First-principles data

Ba<sub>2</sub>BiSbS<sub>6</sub> (#12), +1.5% [100] uniaxial strain; PBE; volume per atom 27.8 Å³ per atom
Na<sub>2</sub>ZnSnO<sub>4</sub> (#20); PBEsol; volume per atom 15.0 Å³ per atom
TiC (#186); MACE-MPA-0 (machine-learned potential); volume per atom 12.0 Å³ per atom [measured: TiC (Fm-3m): volume = 10.13 Å³/atom (diffraction)]
Cu2CoAg (Pmmm); MACE-MPA-0 (machine-learned potential); volume per atom 13.3 Å³ per atom
rutile NbO2 (P42/mnm); PBEsol; volume per atom 11.6 Å³ per atom [measured: NbO2 (I41/a): volume = 11.72 Å³/atom (diffraction)]
α-NaAlO<sub>2</sub>; PBE+D3; volume per atom 9.5 Å³ per atom
CuI (P3m1); GFN1-xTB (tight binding) (remark: doubtful: it relaxed to a cell whose proportions differ from the given one's by over 8%); volume per atom 29.5 Å³ per atom [measured: CuI (F-43m): volume = 29.08 Å³/atom (diffraction)]
NiFe (#166); LDA; volume per atom 10.3 Å³ per atom [measured: NiFe (P4/mmm): volume = 11.49 Å³/atom (diffraction)]
Li<sub>3</sub>Cd (#225); PBE+D3(BJ); volume per atom 16.7 Å³ per atom
TiO<sub>2</sub> (#180); SevenNet-0 (machine-learned potential); volume per atom 20.1 Å³ per atom [measured: TiO2 (P42/mnm): volume = 10.38 Å³/atom (diffraction)]
diamond (C); r²SCAN; volume per atom 5.6 Å³ per atom [measured: volume = 5.67 Å³/atom (303 K, diffraction)]
BaAl<sub>2</sub>HfO<sub>6</sub> (#123); SevenNet-l3i5 (machine-learned potential); volume per atom 10.6 Å³ per atom
RbAu<sub>4</sub>In<sub>6</sub> (#187); r²SCAN; volume per atom 23.7 Å³ per atom [measured: volume = 23.05 Å³/atom (293 K, diffraction)]
ordered Ba<sub>0.5</sub>Sr<sub>0.5</sub>TiO<sub>3</sub> (#123); r²SCAN; volume per atom 12.3 Å³ per atom
ordered Cd<sub>0.75</sub>Zn<sub>0.25</sub>Se (#6), +0.8% [100] uniaxial strain; PBEsol; volume per atom 26.8 Å³ per atom
PbC<sub>3</sub>O<sub>8</sub> (#71); PBEsol; volume per atom 11.0 Å³ per atom
ordered Sc<sub>0.4</sub>In<sub>0.2</sub>Al<sub>0.4</sub>N (#160), R3m ordering, 12% unlike pairs; PBEsol; volume per atom 10.3 Å³ per atom
Rb<sub>2</sub>TlSbCl<sub>6</sub> (#225); PET-OMat-S (machine-learned potential); volume per atom 37.1 Å³ per atom
BiSb<sub>3</sub>SeTe<sub>5</sub> (#160), -1% equibiaxial strain in (0001); MACE-MPA-0+D3(BJ) (machine-learned potential); volume per atom 31.0 Å³ per atom
WSTe (#164), -0.75% equibiaxial strain in (0001); LDA; volume per atom 20.1 Å³ per atom
MgAl2TiO6 (P4/mmm); r²SCAN; volume per atom 9.3 Å³ per atom
Pd<sub>3</sub>Ag<sub>3</sub>Sn<sub>2</sub> (#25), +3% equibiaxial strain in (001); PBE; volume per atom 18.1 Å³ per atom
Co<sub>4</sub>PtNi<sub>2</sub>Al (#166); PBEsol; volume per atom 11.4 Å³ per atom
Hf<sub>2</sub>CSi (#26); PBEsol; volume per atom 13.9 Å³ per atom